Calculations on Nb₆Mo₃W (Amm2) with PET-OMAD-S (machine-learned potential) yield a bulk modulus of 190 GPa.
With MS1, we obtain for chalcopyrite CuGaTe₂ a cell volume per atom of 27.1 Å³ per atom.
With HSE06 hybrid DFT, we obtain for Mg₂ZnCdPt₂O₈ (Imm2) (under uniaxial strain of +0.5% in the [010] direction) a calculated minimum direct band gap of 2.714 eV.
Calculations on V3C4 (Immm) (on the lattice of V3B4) with PBEsol+DMFT yield a largest persistent d-electron local moment in the paramagnet of 0.319 μB, an instantaneous d-shell moment (maximum over sites) of 1.810 μB and an effective mass enhancement of 1.223.
With DFT (PBEsol), we obtain for Cu2HgGeTe2SSe (Cm) (+1.2% uniaxial strain along [001]) a cell volume per atom of 24.5 Å³ per atom.
With DFT-LDA, we obtain for Tl₂ZrCl₄IBr (Cm) a calculated minimum direct band gap of 2.564 eV.
Calculations on CoI₃ (R3̄) (at a pressure of 3 GPa) with DFT-LDA yield a calculated energy band gap of 0.45 eV.
Calculations on SrYGa (P4/nmm) with MACE-MPA-0 (machine-learned potential) yield a shear modulus (VRH average) of 18.32 GPa, an E_VRH of 46.46 GPa, a C11 of 59.89 GPa, a C12 of 17.79 GPa, a C13 of 23.38 GPa and a C33 of 52.05 GPa.
Calculations on AsSeCl (C2/m) (at a pressure of 2 GPa) with rVV10 yield a lattice constant a of 12.14 Å, a b of 3.741 Å, a c of 6.451 Å, a volumetric mass density of 4.386 g/cc, an average nearest-neighbor distance of 2.649 Å and a shortest bond length from Se to its first coordination sphere of 2.581 Å.
Calculations on YMg₃ (P6₃/mmc) (same cell size and shape as YAl₃) with r2SCAN meta-GGA yield a phonon-limited basal-plane resistivity at 300 K of 40.65 μΩ cm, a c-axis electron-phonon resistivity at 300 K of 25.62 μΩ cm, an e-ph coupling constant of 0.330 and a 300 K electron mean free path of 5.706 nm.
With optB88-vdW, we obtain for WFe₂Ni (P4/mmm) a N(E) within ~0.2 eV of EF of 0.748 states/eV per atom, an average vF of 2.784 10⁵ m/s, a spin polarization ratio near the Fermi energy of -53.33 % and a largest atomic spin magnetic moment of 1.133 μB.
Calculations on ZnGa₂Se₄ (P4̄2m) with r2SCAN meta-GGA yield a calculated energy band gap of 1.69 eV. Experimentally, ZnGa2Se4 (phase not stated) has a band gap of 2.2 eV (298 K, approximate).
Calculations on Pb₃ZnS₄ (Amm2) with HSE06 hybrid DFT yield a calculated minimum direct band gap of 1.492 eV.
Calculations on V₃Nb₃Pt₂ (Pmm2) with MACE-MPA-0 (machine-learned potential) yield a bulk modulus of 213 GPa.
Calculations on Pt (+1% (110) biaxial strain) with DFT (PBEsol) yield a cell volume per atom of 15.2 Å³ per atom. In the lab, unstrained Pt (Fm-3m) shows a volume of 15.09 Å³/atom (diffraction).
Calculations on TaMo₅ (C2/m) with PET-MAD-S 1.6 (machine-learned potential) yield a bulk modulus of 177 GPa.
With r2SCAN meta-GGA, we obtain for Al₂Te₃ (I4₁md) a calculated minimum direct band gap of 2.342 eV. In the lab, Al2Te3 (hexagonal, P63mc) shows a band gap of 2.3 eV.
With MS1, we obtain for Y₂Zn₄AlGa₃ (C222) a N(E) within ~0.2 eV of EF of 0.218 states/eV per atom.
With HSE06 hybrid DFT, we obtain for Ba2CaO3 (Immm) (remark: doubtful: two programs disagree under PBEsol) a b of 5.314 Å.
With HSE06 hybrid DFT, we obtain for PdZn₃N (Pm3̄m) a calculated energy band gap of 0.00 eV.
With DFT (PBEsol), we obtain for Hf2ZrTi3N6 (C2/m) (+1.6% uniaxial strain along [100], other dimensions held) a lowest zone-center optical phonon frequency (negative if imaginary) of 87.52 1/cm.
With HISS+SOC, we obtain for Hg3SSeTe (Cm) (on the lattice of Cd3SSeTe) (remark: doubtful: the gap is so narrow that the bands may be crossed or inverted) a calculated minimum direct band gap of 0.075 eV.
With DFT-LDA, we obtain for Sn₇C (Pm) (applied [001]–[010] shear of +3.6%) a N(E) within ~0.2 eV of EF of 0.244 states/eV per atom, an E_strain of 3.114 meV per atom and a shearing stress of 0.971 GPa.
Calculations on CaSnAs₂ (I4̄2d) with PET-OMat-S (machine-learned potential) yield a lowest zone-center optical phonon frequency (negative if imaginary) of 57.93 1/cm.